Computed values

Compound; Symmetry; System; Theory; Result; lab value
hexagonal BN; -; -3% uniaxial strain along [1-100]; rev-vdW-DF2; "a 2.458 Å; c 6.530 Å; ρ 2.367 g cm⁻³; average nearest-neighbor distance 1.419 Å; shortest B nearest-neighbour distance 1.419 Å; maximum first-shell bond length around boron 1.440 Å"; "unstrained BN (h-BN, P63/mmc): a = 2.504, c = 6.66 Å (298 K, X-ray structural analysis); unstrained BN (hexagonal, P63/mmc): density = 2.29 g/cm³"
orthorhombic ordered GaP₀.₅As₀.₅; Pmc2₁, #26; +1.2% uniaxial strain along [010]; PBE; "a 3.953 Å; b-axis lattice constant 6.947 Å; c 6.520 Å; ρ 4.551 g cm⁻³; average nearest-neighbor distance 2.417 Å; shortest Ga nearest-neighbour distance 2.397 Å"; -
Sn3SiGe4; Cm; -; PBE; "a 15.76 Å; b-axis lattice constant 4.294 Å; c 7.405 Å; ρ 5.031 g cm⁻³; average nearest-neighbor distance 2.545 Å; ∠(a, c) of the conventional cell 117.3 degrees"; -
Na2PtO6; R-3; -; PBE; "a 6.120 Å; c 9.867 Å; ρ 5.246 g cm⁻³; average nearest-neighbor distance 1.735 Å; shortest Pt nearest-neighbour distance 2.036 Å; maximum first-shell bond length around platinum 2.036 Å"; -
CoNiCuAl3; P3m1; -; PBEsol; "a 4.057 Å; c 5.024 Å; ρ 6.077 g cm⁻³; average nearest-neighbor distance 2.460 Å"; -
AlP; R-3m; at 12 GPa; LDA; "a 3.671 Å; c 18.92 Å; ρ 2.615 g cm⁻³; average nearest-neighbor distance 2.215 Å; mean Al-site bond distance (CN = 4) 2.328 Å"; AlP (cubic, F-43m) at ambient pressure: density = 2.4 g/cm³ (300 K)
α-Na₂IrO₃; -; +2.25% uniaxial strain along [100]; PBE; "a 5.664 Å; b-axis lattice constant 9.493 Å; c 5.623 Å; ρ 6.682 g cm⁻³; average nearest-neighbor distance 2.143 Å; shortest Ir nearest-neighbour distance 2.057 Å"; Na2IrO3 (monoclinic honeycomb, C2/m): a = 5.427, b = 9.395, c = 5.614 Å (single crystal, x-ray diffraction, on the paper's own axes)
zinc blende Si₀.₅Ge₀.₅; -; -; PBE; "a 5.613 Å; ρ 3.784 g cm⁻³; average nearest-neighbor distance 2.430 Å; shortest Si nearest-neighbour distance 2.430 Å; maximum first-shell bond length around silicon 2.430 Å"; -
NiSi; Pmmn; -; r2SCAN; "a 2.991 Å; b-axis lattice constant 3.251 Å; c 4.663 Å; ρ 6.358 g cm⁻³; average nearest-neighbor distance 2.330 Å; shortest Si nearest-neighbour distance 2.330 Å"; "a = 3.021 Å (synchrotron powder XRD, on the paper's own axes); NiSi (Pnma): density = 5.92 g/cm³"
beta-SnTe; -; -; PBEsol; "a 6.288 Å; ρ 6.579 g cm⁻³; average nearest-neighbor distance 3.144 Å"; a = 6.29 Å (β, cubic), density = 6.478 g/cm³
hexagonal CoNi₄Cu₅; P6̄m2, #187; at 10 GPa; PBEsol; "a 2.429 Å; c 20.22 Å; ρ 9.825 g cm⁻³; average nearest-neighbor distance 2.429 Å; shortest Co nearest-neighbour distance 2.429 Å; maximum first-shell bond length around cobalt 2.476 Å"; -
Ba3ZrTi2O9; Amm2; +1% biaxial strain in the (001) plane; r2SCAN; "a 4.121 Å; b-axis lattice constant 5.805 Å; c 17.16 Å; ρ 6.009 g cm⁻³; average nearest-neighbor distance 2.144 Å; shortest Ti nearest-neighbour distance 1.891 Å"; -
GaAlN2; P3m1; -; PBE; "a 3.172 Å; c 15.42 Å; ρ 4.624 g cm⁻³; average nearest-neighbor distance 1.924 Å; shortest Al nearest-neighbour distance 1.908 Å; maximum first-shell bond length around aluminum 1.923 Å"; -
Ga3AlN2P2; Cmm2; -; PBEsol; "a 7.012 Å; b-axis lattice constant 7.037 Å; c 4.936 Å; ρ 4.447 g cm⁻³; average nearest-neighbor distance 2.070 Å; shortest N nearest-neighbour distance 1.953 Å"; -
orthorhombic W₂MoReS₈; Imm2, #44; -2.4% uniaxial strain along [100]; PBE+D3(BJ); "a 3.063 Å; b-axis lattice constant 24.33 Å; c 5.487 Å; ρ 7.360 g cm⁻³; average nearest-neighbor distance 2.390 Å; shortest W nearest-neighbour distance 2.393 Å"; -
tetragonal Zn₃SiO₅; P4/nmm, #129; -0.5% biaxial strain in the (001) plane; PBE; "a 6.433 Å; c 4.760 Å; ρ 5.128 g cm⁻³; average nearest-neighbor distance 1.810 Å; shortest Zn nearest-neighbour distance 1.912 Å; maximum first-shell bond length around zinc 2.376 Å"; -